Simulation summary

| Crystal | Symmetry | System | Functional | Remark | Result | expt. |
|---|---|---|---|---|---|---|
| Sr2TeH2 | I4/mmm, #139 | - | PBEsol on HSE06 bands + spin-orbit coupling | - | spherically averaged electron mobility μn (300 K) 80.85 cm2/V·s; basal-plane electron mobility at 300 K 76.97 cm2/V·s; electron mobility μe in the c direction at 300 K 88.61 cm2/V·s | - |
| AlBN2 | P-4m2, #115 | shear strain of +1.5% between the [100] and [001] directions | PBEsol on HSE06 bands + spin-orbit coupling | - | spherically averaged electron mobility μn (300 K) 653.7 cm2/V·s; isotropically averaged hole mobility (T = 300 K) 91.01 cm2/V·s | - |
| MgScNO | P4/mmm | +2.4% uniaxial strain along [001] | PBEsol on HSE06 bands + spin-orbit coupling | doubtful | spherically averaged electron mobility μn (300 K) 479.1 cm2/V·s; μn (∥ stress, 300 K) 36.89 cm2/V·s; longitudinal hole mobility μh (along the stress, T = 300 K) 30.96 cm2/V·s | - |
| antifluorite Mg2Si | - | - | PBEsol on HSE06 bands + spin-orbit coupling | - | spherically averaged electron mobility μn (300 K) 557.9 cm2/V·s; average electron mobility in the strained plane at 300 K 557.9 cm2/V·s; electron mobility perpendicular to the strained plane at 300 K 557.9 cm2/V·s; isotropically averaged hole mobility (T = 300 K) 166.5 cm2/V·s; average hole mobility in the strained plane at 300 K 166.5 cm2/V·s; μh (300 K, perpendicular to the strained plane) 166.5 cm2/V·s | electron mobility 400 cm²/(V s) (antifluorite), hole mobility 65 cm²/(V s) (300 K, Hall mobility) |
| GaAl2BN4 | I-4, #82 | at p = 9 GPa | PBEsol on HSE06 bands + spin-orbit coupling | - | spherically averaged electron mobility μn (300 K) 561.7 cm2/V·s; basal-plane electron mobility at 300 K 628.1 cm2/V·s; electron mobility μe in the c direction at 300 K 428.9 cm2/V·s; isotropically averaged hole mobility (T = 300 K) 80.68 cm2/V·s; basal-plane hole mobility at 300 K 80.72 cm2/V·s | - |
| Li2MgCdAs2 | P-4m2, #115 | - | PBEsol on HSE06 bands + spin-orbit coupling | - | spherically averaged electron mobility μn (300 K) 852.6 cm2/V·s; basal-plane electron mobility at 300 K 926.7 cm2/V·s; electron mobility μe in the c direction at 300 K 704.5 cm2/V·s; isotropically averaged hole mobility (T = 300 K) 111.8 cm2/V·s; basal-plane hole mobility at 300 K 121.6 cm2/V·s; μh along c at 300 K 92.19 cm2/V·s | - |
| AlB2N2P | I-4m2, #119 | uniaxially strained by -1.5% along [001] | PBEsol on HSE06 bands + spin-orbit coupling | - | spherically averaged electron mobility μn (300 K) 398.2 cm2/V·s; μn (∥ stress, 300 K) 153.2 cm2/V·s; average μe perpendicular to the stress direction at T = 300 K 520.8 cm2/V·s; isotropically averaged hole mobility (T = 300 K) 151.6 cm2/V·s; longitudinal hole mobility μh (along the stress, T = 300 K) 85.50 cm2/V·s; mean transverse hole mobility μh (⊥ loading axis, T = 300 K) 184.6 cm2/V·s | - |
| KBeSb | P-6m2 | - | PBEsol on HSE06 bands + spin-orbit coupling | doubtful | spherically averaged electron mobility μn (300 K) 89.88 cm2/V·s; basal-plane electron mobility at 300 K 103.5 cm2/V·s; electron mobility μe in the c direction at 300 K 62.59 cm2/V·s; isotropically averaged hole mobility (T = 300 K) 108.0 cm2/V·s; basal-plane hole mobility at 300 K 157.4 cm2/V·s; μh along c at 300 K 9.289 cm2/V·s | - |
| BaSrSn | F-43m | - | PBEsol on HSE06 bands + spin-orbit coupling | - | spherically averaged electron mobility μn (300 K) 25.68 cm2/V·s; isotropically averaged hole mobility (T = 300 K) 16.47 cm2/V·s | - |
| Hf2N2S | P-3m1, #164 | - | PBEsol on HSE06 bands + spin-orbit coupling | - | spherically averaged electron mobility μn (300 K) 151.6 cm2/V·s; basal-plane electron mobility at 300 K 176.5 cm2/V·s; electron mobility μe in the c direction at 300 K 101.8 cm2/V·s; isotropically averaged hole mobility (T = 300 K) 166.2 cm2/V·s; basal-plane hole mobility at 300 K 143.6 cm2/V·s; μh along c at 300 K 211.5 cm2/V·s | - |
| zinc-blende SiGe | - | uniaxially strained by +0.5% along [110] | PBEsol on HSE06 bands + spin-orbit coupling | - | spherically averaged electron mobility μn (300 K) 1028 cm2/V·s; μn (∥ stress, 300 K) 1422 cm2/V·s; average μe perpendicular to the stress direction at T = 300 K 830.1 cm2/V·s; isotropically averaged hole mobility (T = 300 K) 1736 cm2/V·s; longitudinal hole mobility μh (along the stress, T = 300 K) 1142 cm2/V·s; mean transverse hole mobility μh (⊥ loading axis, T = 300 K) 2033 cm2/V·s | - |
| CsAgTe | P6_3/mmc, #194 | - | PBEsol on HSE06 bands + spin-orbit coupling | - | spherically averaged electron mobility μn (300 K) 444.6 cm2/V·s; basal-plane electron mobility at 300 K 572.3 cm2/V·s; electron mobility μe in the c direction at 300 K 189.2 cm2/V·s; isotropically averaged hole mobility (T = 300 K) 135.5 cm2/V·s; basal-plane hole mobility at 300 K 192.9 cm2/V·s; μh along c at 300 K 20.83 cm2/V·s | - |